Calculated properties

When TlBCl4 (I-42m) is calculated with r²SCAN, the volume is 28.8 Å³/atom.
When tetragonal Lu2Pt2In (#127) is calculated with PBE, the volume is 21.4 Å³/atom.
We ran r²SCAN+rVV10 on triclinic BaPbP2Se6 (#2) and found that its crystallographic density Dx is 5.31 g/cm³, its E_hull (compound itself excluded from the hull) is 10 meV atom⁻¹ and its cohesive energy of the solid is 3.67 eV per atom.
We ran r²SCAN on orthorhombic Sc2MgAlC4 (#71) and found that its volume is 11.4 Å³/atom.
When Ac3SnSe3 (C2) (start: r²SCAN) is calculated with G0W0@r²SCAN, the minimum direct G0W0 band gap (r2SCAN starting point) is 0.73 eV and the G₀W₀/r²SCAN gap difference Eg(direct) − Eg(fundamental) is 0.16 eV.
When Ni7O8 (Fm-3m) is calculated with r²SCAN+U, the energy difference ΔE = E(AFM) − E(FM) with both states in the same structure is -108.8 meV per magnetic atom, the shift in FM stabilisation energy relative to antiparallel order for each 1% of volume expansion is 3.47 meV per magnetic atom, the relative volume difference between parallel and antiparallel spin alignments (parallel minus antiparallel) is 1.18 % and the FM/AFM ratio of local magnetic moment magnitudes is 1.04.
We ran r²SCAN with spin-orbit coupling on rhombohedral BiAu3S3 (#161) and found that its r2SCAN VBM valley splitting is 0.000 meV.
When monoclinic Co2FeSe4 (#12) is calculated with r²SCAN+rVV10, the crystallographic density Dx is 6.85 g/cm³, the E_hull (compound itself excluded from the hull) is 42 meV atom⁻¹, the cohesive energy of the solid is 3.99 eV per atom and the D(EF) is 0.35 per eV per atom.
When hexagonal Mg5Ag (#182) is calculated with r²SCAN, the formation energy is -0.05 eV per atom.
When CsS3 (P-1) is calculated with r²SCAN+rVV10, the volume is 30.1 Å³/atom. In the lab, it shows a volume of 30.64 Å³/atom (diffraction).
We ran PBE on orthorhombic Fe3B (triiron boride) (#63) and found that its magnetic moment per atom is 1.48 μB per atom.
We ran HSE06 on rhombohedral Pb3Bi2Te6 (#166) and found that its calculated band gap Eg is 0.90 eV.
When cubic Sr2AlRuO6 (#225) is calculated with r²SCAN, the crystallographic density Dx is 5.81 g/cm³ and the cohesive energy of the solid is 5.67 eV per atom.
When monoclinic Ba2MnO3 (#15) is calculated with r²SCAN+U, the magnetic moment per atom is 0.00 μB per atom.
When ThSi2-type barium digermanide (#141) (compare: structure) is calculated with PBE, the volume per atom (PBE) is 28.72 Å³/atom and the GGA-PBE formation energy E_form is -0.522 eV per atom. Measurements on it find a volume of 27.93 Å³/atom (diffraction).
When orthorhombic LaCeSc2O6 (#26) is calculated with r²SCAN+U, the magnetic moment per atom is 0.00 μB per atom.